Q: What does DFT (PBEsol) give for R-MnO₂ (001) (t_film = 6.9 Å) (remark: not the ground state)?
A: The largest atomic spin magnetic moment is 2.788 Bohr magnetons.

Q: What does DFT (PBE) give for Sr2NiWO6 (I4/m)?
A: The largest atomic spin magnetic moment is 1.632 Bohr magnetons.
Measurements on it find an ordered moment of 1.9 μB (for Ni, give or take 0.2, at 1.5 K, by neutron diffraction, on a powder).

Q: What does r2SCAN+rVV10 give for WHfMoReSe₈ (Pmm2) (remark: doubtful)?
A: The largest atomic spin magnetic moment is 0.417 Bohr magnetons.

Task: estimate the PBE+D3 result for Sb substituting for Si in ZnSnSi2O7 (C2) (1 in 6).
Answer: largest atomic spin magnetic moment 0.496 Bohr magnetons

Task: estimate the HSE06 hybrid DFT result for magnesium vanadium fluoride (MgVF₅) (C2/c).
Answer: largest atomic spin magnetic moment 1.513 Bohr magnetons

Q: What does DFT (PBEsol) give for Sb2MnFeO6 (R3) (remark: not the ground state)?
A: The largest atomic spin magnetic moment is 3.475 Bohr magnetons.

Task: estimate the DFT (PBEsol) result for BiSbMnFeO₆ (R3).
Answer: largest atomic spin magnetic moment 3.496 Bohr magnetons

Task: estimate the HSE06 hybrid DFT result for intermetallic LaGdPt₂Bi₂ (P-4m2).
Answer: largest atomic spin magnetic moment 6.923 Bohr magnetons

Task: estimate the DFT (PBE) result for a neutral Li vacancy (next to 6 Li, 3 N and 1 O) in Li16Nb2N8O (R-3) (27-atom cell).
Answer: largest atomic spin magnetic moment 0.154 Bohr magnetons

Task: estimate the r2SCAN meta-GGA result for K6MnCl8 (Fm-3m).
Answer: largest atomic spin magnetic moment 4.502 Bohr magnetons

Q: What does r2SCAN meta-GGA give for a neutral Al vacancy in wurtzite AlN (P63mc) (36-atom cell) (remark: doubtful)?
A: The largest atomic spin magnetic moment is 0.464 Bohr magnetons.

Q: What does r2SCAN meta-GGA give for a nanosheet of titanium gallium chloride (TiGaCl₆) (R3) (layer number N = 1)?
A: The largest atomic spin magnetic moment is 0.768 Bohr magnetons.

Task: estimate the PBE+D3(BJ) result for CdCl2-type NiI₂ (remark: not the ground state).
Answer: largest atomic spin magnetic moment 1.224 Bohr magnetons
As measured, it has an ordered moment of 1.6 μB (for Ni, at 4.2 K).

Task: estimate the HSE06 hybrid DFT result for Ge substituting for As in K3As (P63/mmc) (1 in 6).
Answer: largest atomic spin magnetic moment 0.244 Bohr magnetons

Task: estimate the r2SCAN meta-GGA result for a neutral Sb vacancy (next to 6 Te) in a sheet of Sb2SeTe2 (35-atom cell).
Answer: largest atomic spin magnetic moment 0.068 Bohr magnetons

Task: estimate the PBE+D3 result for Ge substituting for N in wurtzite InN (P63mc) (1 in 18).
Answer: largest atomic spin magnetic moment 0.393 Bohr magnetons

Q: What does r2SCAN meta-GGA give for CuAlCr4S8 (I-4m2)?
A: The largest atomic spin magnetic moment is 2.760 Bohr magnetons.
In the lab, CuAlCr4S8 (orthorhombic distorted breathing pyrochlore, Imm2) shows an ordered moment of 2.2 μB (for Cr, 2 K, powder neutron diffraction).

Task: estimate the DFT-LDA result for sodium iron oxide (Na₄FeO₄) (P-1).
Answer: largest atomic spin magnetic moment 2.885 Bohr magnetons
Experiment gives Na4FeO4 (P-1) an ordered moment of 3.36 μB (for Fe, give or take 0.12, at 2 K, by neutron diffraction, on a powder).

Q: What does r2SCAN meta-GGA give for a nanosheet of CrAlO₂Cl₂ (Pmm2) (layer number N = 1)?
A: The largest atomic spin magnetic moment is 2.897 Bohr magnetons.

Task: estimate the DFT (PBEsol) result for P substituting for C (site 6 of 6) in TiSiC2 (P3m1) (1 in 18).
Answer: largest atomic spin magnetic moment 0.101 Bohr magnetons

Q: What does rev-vdW-DF2 give for a nanosheet of Mn₂PAsS₆ (Cm) (layer number N = 1)?
A: The largest atomic spin magnetic moment is 1.979 Bohr magnetons.

Q: What does RPBE give for cesium rhenium chloride (Cs₂ReCl₆) (Fm-3m)?
A: The largest atomic spin magnetic moment is 2.223 Bohr magnetons.

Task: estimate the r2SCAN meta-GGA result for orthorhombic YCrO₃ (100) (t_film = 8.4 Å) (remark: not the ground state).
Answer: largest atomic spin magnetic moment 2.826 Bohr magnetons

Task: estimate the rSCAN result for CoSnO3 (R32).
Answer: largest atomic spin magnetic moment 2.676 Bohr magnetons

Task: estimate the r2SCAN meta-GGA result for VS₂O₈ (R3).
Answer: largest atomic spin magnetic moment 1.143 Bohr magnetons

Q: What does DFT-LDA give for a sheet of CoC2N2S2 (C2/m) (2 layers)?
A: The largest atomic spin magnetic moment is 0.760 Bohr magnetons.

Q: What does DFT-LDA give for manganese iron oxide (Mn₂FeO₆) (Cmce) (remark: not the ground state)?
A: The largest atomic spin magnetic moment is 2.712 Bohr magnetons.

Q: What does r2SCAN meta-GGA give for CrNbO4 (I-4m2)?
A: The largest atomic spin magnetic moment is 2.851 Bohr magnetons.

Q: What does PBE+U give for AgMnPO4 (P-1)?
A: The largest atomic spin magnetic moment is 4.663 Bohr magnetons.

Q: What does r2SCAN meta-GGA give for hafnium vanadium oxide (HfVO₄) (P2₁)?
A: The largest atomic spin magnetic moment is 0.848 Bohr magnetons.

Task: estimate the mBJ result for a neutral P vacancy in B2NP (R3m) (52-atom cell).
Answer: largest atomic spin magnetic moment 0.406 Bohr magnetons

Q: What does DFT (PBE) give for neutral Hᵢ in cubic WO₃ (cell size N_atoms = 32) (remark: doubtful)?
A: The largest atomic spin magnetic moment is 0.818 Bohr magnetons.